We ran r2SCAN+U on K2Tl3Mo2I11 (space group C2/m) and found that its net magnetic moment μ is 0.00 μB/atom.
We ran r2SCAN+rVV10 on Ca2C3 (space group C2/m) and found that its net magnetic moment μ is 0.00 μB/atom.
In the lab, CaMoO3 (Pnma) shows a density of 5.171 g/cm³ (perovskite type, X-ray cell volume). When CaMoO3 (space group Pnma) is calculated with r2SCAN+U, the ρ is 5.10 g/cc and the energy relative to competing phases is 6 meV atom⁻¹.
When MnAsO4 (space group P21/c) is calculated with DFT (r2SCAN), the largest site-resolved magnetic moment is 3.26 μB, the μ0M is 0.00 T and the energy of the lowest non-ferromagnetic order relative to the ferromagnetic state is -6.6 meV per magnetic atom.
When Cu2HgCl4 (space group I-42m) is calculated with hybrid DFT (HSE06), the calculated band gap is 1.52 eV.
When BaPb2I6 (space group R-3m) is calculated with HSE06+D3, the mean atomic volume is 42.9 Å³/atom.
When NaBeP (space group P63/mmc) is calculated with r2SCAN+rVV10, the net magnetic moment μ is 0.00 μB/atom.
When K3Au(N3)2 (space group P-3m1) is calculated with DFT (r2SCAN), the ion-clamped dielectric constant (r²SCAN) is 2.86.
We ran DFT (r2SCAN) on KCuThS3 (space group Cmcm) and found that its ρ is 4.75 g/cc, its energy relative to competing phases is -28 meV atom⁻¹ and its cohesive energy of the solid is 4.95 eV atom⁻¹.
We ran r2SCAN+rVV10 on cubic CsPbCl3 (space group Pm-3m) and found that its formation enthalpy is -1.81 eV atom⁻¹.
We ran DFT (r2SCAN) on K7Mn2O6Br3 (space group Cm) and found that its mean atomic volume is 27.5 Å³/atom.
When Hg2Se (space group C2/c) is calculated with optB86b-vdW, the formation enthalpy is -0.05 eV atom⁻¹.
When Cs4MgSb2 (space group R-3m) is calculated with DFT (PBE), the net magnetic moment μ is 0.00 μB/atom.
When Lu3CrO6 (space group R3) is calculated with a learned potential, on a structure that the potential relaxed and DFT didn't, the MLIP-relaxed volume (no DFT relaxation) is 12.39 Å³/atom, the E_f (MLIP energy and geometry, not DFT-relaxed) is -3.508 eV atom⁻¹ and the ΔE_MLIP vs. competing phases (MLIP-relaxed, not DFT-relaxed) is 98 meV atom⁻¹.
Experimentally, VF2 (P42/mnm) has a volume of 12.44 Å³/atom (diffraction). We ran DFT (r2SCAN) on rutile-type VF2 and found that its mean atomic volume is 12.4 Å³/atom.
We ran r2SCAN+U on MnWF5 (space group I-4) and found that its largest site-resolved magnetic moment is 4.10 μB, its μ0M is 0.00 T and its energy of the lowest non-ferromagnetic order relative to the ferromagnetic state is -34 meV per magnetic atom.
When SrMgFeH5 (space group I4/mmm) is calculated with DFT (r2SCAN), the net magnetic moment μ is 0.00 μB/atom.
We ran r2SCAN+rVV10 on In3CrTe5 (space group P3m1) (remark: the magnetic order is undecided) and found that its net magnetic moment μ is 0.33 μB/atom.
When CdMnV2O6 (space group Pmma) is calculated with PBE+U, the largest site-resolved magnetic moment is 4.11 μB, the μ0M is 0.51 T and the energy of the lowest non-ferromagnetic order relative to the ferromagnetic state is 3 meV per magnetic atom.
We ran DFT (PBE) on Nb4IrB4 (space group C2/m) (spin-restricted) and found that its formation enthalpy is -0.74 eV atom⁻¹.
We ran DFT (r2SCAN) on NaCrTiO4 (space group P2/c) and found that its formation enthalpy is -2.73 eV atom⁻¹.
We ran DFT (r2SCAN) on Na4Ag3F8 (space group Cmmm) (remark: the magnetic order is undecided) and found that its largest site-resolved magnetic moment is 0.37 μB, its μ0M is 0.06 T, its magnitude of the spin polarization at the Fermi level is 96 % and its energy of the lowest non-ferromagnetic order relative to the ferromagnetic state is 0.3 meV per magnetic atom.
When AgWF8 (space group P63mc) is calculated with hybrid DFT (HSE06), the bandgap calculated with the HSE06 hybrid functional is 2.64 eV.
We ran r2SCAN+U on LiMn2AsO6 (space group P1) and found that its net magnetic moment μ is 0.30 μB/atom.